Simulation summary

According to MACE-MPA-0 (machine-learned potential), La6In8ICl (I4/m) has a volume of 29 Å³ per atom.

According to PBE, Ga₂NP (P3m1, No. 156) has a volume of 16 Å³ per atom.

According to PBE, Ag₂As₂S₃Te₂Se (Cm, No. 8) has a volume of 26 Å³ per atom.

According to Stillinger-Weber (force field), Cd₂ZnSeTe₂ (P3m1, No. 156) has a volume of 30 Å³ per atom.

At the PBEsol level, Zn₂SiGeAs₄ (I-4, No. 82) shows a volume of 22 Å³ per atom.

According to PBE, In2GaAsP2 (P4mm) has a volume of 22 Å³ per atom.

According to r2SCAN+D3(BJ), zinc blende AlAs (F-43m, No. 216) has a volume of 23 Å³ per atom. Measurements on it find a volume of 22.67 Å³/atom (diffraction).

According to PBE+D3(BJ), CdSiS₃ (P3m1, No. 156) has a volume of 19 Å³ per atom.

According to PET-OMAD-S (machine-learned potential), CsRbTeBr6 (F-43m) has a volume of 35 Å³ per atom.

According to SevenNet-l3i5 (machine-learned potential), SnGe2O6 (C2) has a volume of 16 Å³ per atom.

At the MACE-MPA-0+D3(BJ) (machine-learned potential) level, Cs₂GeI₆ (Fm-3m, No. 225) shows a volume of 42 Å³ per atom.

At the LDA level, cubic BaPbO3 (Pm-3m) shows a volume of 15 Å³ per atom. In the lab, BaPbO3 (C2/m) shows a volume of 15.47 Å³/atom (diffraction).

According to PET-OMat-S (machine-learned potential), anti-CdI2-type Ti₂O (P-3m1, No. 164) has a volume of 12 Å³ per atom.

According to LDA, ZrSnHf₂Si₂O₁₂ (C2, No. 5) has a volume of 20 Å³ per atom.

At the SevenNet-l3i5+D3(BJ) (machine-learned potential) level, alpha-quartz GeO₂ shows a volume of 14 Å³ per atom. In experiments on GeO2 (P3221), the volume is 13.53 Å³/atom (diffraction).

According to PET-OMat-S (machine-learned potential), PdAuSn₈ (C222, No. 21) has a volume of 26 Å³ per atom.

At the PBEsol level, defect stannite ZnIn₂Se₄ shows a volume of 27 Å³ per atom. When ZnIn2Se4 (I-4) is measured, the volume is 26.60 Å³/atom (diffraction).

According to r2SCAN+D3(BJ), matlockite-type BiOI has a volume of 25 Å³ per atom. Experiment gives BiOI (P4/nmm) a volume of 24.34 Å³/atom (295 K, diffraction).

According to optB88-vdW, MgHgSeTe (Cm) has a volume of 32 Å³ per atom.

According to PET-OMat-S (machine-learned potential), Pt6NiIrSi8 (Cm) has a volume of 15 Å³ per atom.

At the PET-OMat-S (machine-learned potential) level, InAl₃ (Pmmm, No. 47) shows a volume of 19 Å³ per atom.

At the PBEsol level, AgGaSeTe (Cm, No. 8) shows a volume of 22 Å³ per atom.

At the PET-OMat-S (machine-learned potential) level, CoAgAl2 (P4/mmm) shows a volume of 14 Å³ per atom.

At the SevenNet-0 (machine-learned potential) level, HfZrTiMoSi₈ (P2, No. 3) shows a volume of 15 Å³ per atom.

At the PBE+D3(BJ) level, BO₂N (Pmm2, No. 25) shows a volume of 9 Å³ per atom.

At the PET-OMAD-S (machine-learned potential) level, LiAgNb₂O₆ (R3, No. 146) shows a volume of 12 Å³ per atom.

According to PET-MAD-S 1.6 (machine-learned potential), Ta2NbGe6 (C222) has a volume of 16 Å³ per atom.

According to PBEsol, Hf4Sn2SiGeO16 (P-4m2) has a volume of 12 Å³ per atom.

According to r2SCAN, zinc-blende CdSe (F-43m) has a volume of 29 Å³ per atom. Experiment gives CdSe (P63mc) a volume of 28.05 Å³/atom (diffraction).

At the PBE+D3(BJ) level, 3R-NbS2 (R3m) shows a volume of 18 Å³ per atom.

According to PBE, HgZn7SeS7 (Pm) has a volume of 21 Å³ per atom.

According to PBE, In₂PAs (R3m, No. 160) has a volume of 28 Å³ per atom.